DFT results

Task: estimate the MACE-MPA-0 (machine-learned potential) result for Zr₆C₅O (C2/m).
Answer: volume 13.1 Å³/atom

Q: What does PET-OMat-S (machine-learned potential) give for Ti₃Nb₂Al₂ (R3̄m)?
A: The volume is 17.2 Å³/atom.

Q: What does PBEsol give for V₉Te₅Se₃ (P1)?
A: The volume is 18.8 Å³/atom.

Task: estimate the SevenNet-l3i5 (machine-learned potential) result for tetragonal TlS (I4/mcm).
Answer: volume 27.8 Å³/atom
When it is measured, the volume is 25.76 Å³/atom (diffraction).

Q: What does PBEsol give for Nb2CrFe2Ru (C2/m)?
A: The volume is 13.3 Å³/atom.

Q: What does PET-OMAD-S (machine-learned potential) give for Sc₃RhIn₃Sn₂ (P6̄2m)?
A: The volume is 21.5 Å³/atom.

Q: What does r2SCAN+D3(BJ) give for Sc₃CuZn₃Si₂ (P6̄2m)?
A: The volume is 15.8 Å³/atom.

Q: What does r2SCAN give for Sr4Mg5La (P4/mmm)?
A: The volume is 35.7 Å³/atom.

Task: estimate the r2SCAN result for W2B3 (Imm2).
Answer: volume 9.7 Å³/atom

Q: What does HSE06 give for Cs₂Cd₂OSe₂ (C2/m)?
A: The volume is 30.0 Å³/atom.

Q: What does PBEsol give for CdTe (Pbca)?
A: The volume is 36.1 Å³/atom.
Experiment gives CdTe (F-43m) a volume of 34.01 Å³/atom (diffraction).

Task: estimate the r2SCAN result for BiNbO₄ (Cmc2₁).
Answer: volume 13.9 Å³/atom
Measurements on BiNbO4 (P-1) find a volume of 13.55 Å³/atom (diffraction).